Simulation summary

Formula, Symmetry, System, Method, Remark, Result, experiment
InAl3As4, R3m, -, HSE06, -, calculated widest gap in the density of states around E_F 1.573 eV; calculated electronic gap between occupied and empty levels 1.573 eV, -
tetragonal CaO₂Zn, P-4m2, "substitutional tin on the zinc site, 1 out of 8", HSE06@PBE, doubtful, calculated widest gap in the density of states around E_F 1.388 eV, -
PbBi2ZrO6, R3, "neutral Bi vacancy (site 2 of 2), 30-atom cell", LDA, -, calculated widest gap in the density of states around E_F 0.881 eV; calculated electronic gap between occupied and empty levels 0.000 eV, -
CdI2-type hafnium disulfide, -, "substitutional indium on the hafnium site, 1 out of 9", WC, -, calculated widest gap in the density of states around E_F 0.931 eV; calculated electronic gap between occupied and empty levels 0.000 eV, "undoped HfS2 (1T octahedral layered, P-3m1): band gap 1.96 eV"
WMoTe4, P-6m2, -, r²SCAN, -, calculated widest gap in the density of states around E_F 0.857 eV; calculated electronic gap between occupied and empty levels 0.857 eV, -
monoclinic ordered Ga₀.₈Al₀.₂P₀.₄As₀.₆, Cm, -, HSE06@PBE, -, calculated widest gap in the density of states around E_F 1.823 eV; calculated electronic gap between occupied and empty levels 1.823 eV, -
monoclinic ordered AlP₀.₇₅As₀.₂₅, Cm, "neutral arsenic on the aluminum site (site 1 of 4), 48-site supercell", WC, -, calculated widest gap in the density of states around E_F 0.640 eV; calculated electronic gap between occupied and empty levels 0.328 eV, -
trigonal Cd₅S₆Zn, P3m1, "substitutional selenium on the sulfur site (site 3 of 6), 1 out of 18", r²SCAN, -, calculated widest gap in the density of states around E_F 1.608 eV; calculated electronic gap between occupied and empty levels 1.608 eV, -
InGa3Se3S, P3m1, "neutral S vacancy, 32-atom cell", PBE+D3, -, calculated widest gap in the density of states around E_F 0.223 eV; calculated electronic gap between occupied and empty levels 0.194 eV, -
Pb2STe, R-3m, -, HSE06@PBE, -, calculated widest gap in the density of states around E_F 1.075 eV; calculated electronic gap between occupied and empty levels 1.075 eV, -
trigonal Al₅GaN₆, P3m1, "substitutional carbon on the nitrogen site (site 6 of 6), 1 out of 24", HSE03, -, calculated widest gap in the density of states around E_F 3.581 eV; calculated electronic gap between occupied and empty levels 0.000 eV; maximum site-projected spin moment 0.349 μB, -
rhombohedral ordered ScIn₀.₅Ga₀.₅O₃, R3, -, optB86b-vdW, -, calculated widest gap in the density of states around E_F 3.058 eV; calculated electronic gap between occupied and empty levels 3.058 eV, -
orthorhombic lanthanum dititanate (La₂Ti₂O₇), Cmc2₁, "substitutional scandium on the titanium site (5-fold site), 1 out of 8", PBEsol, -, calculated widest gap in the density of states around E_F 2.743 eV; calculated electronic gap between occupied and empty levels 0.000 eV, undoped La2Ti2O7 (P21): optical gap 4.0 eV
tetragonal ordered K₀.₅Na₀.₅MgF₃, P4/mmm, -, PBE+D4, -, calculated widest gap in the density of states around E_F 6.325 eV; calculated electronic gap between occupied and empty levels 6.325 eV, -
tetragonal Cd₂HgS₃, I-4m2, "neutral mercury self-interstitial, 30-atom simulation cell, +1% equibiaxial strain parallel to (001)", PBEsol, -, calculated widest gap in the density of states around E_F 0.509 eV; calculated electronic gap between occupied and empty levels 0.509 eV, -
orthorhombic ordered In₀.₅Al₀.₅N, Pmn2₁, "substitutional oxygen on the nitrogen site (next to 3 Al and 1 In), doped with 6.25% oxygen", PBEsol, -, calculated widest gap in the density of states around E_F 0.765 eV; calculated electronic gap between occupied and empty levels 0.000 eV, "In0.5Al0.5N (alloy, wurtzite, P63mc): optical gap 2.56 eV (film, sputtered on sapphire, degenerate n-type 10^20-10^21 cm-3, Burstein-Moss shifted)"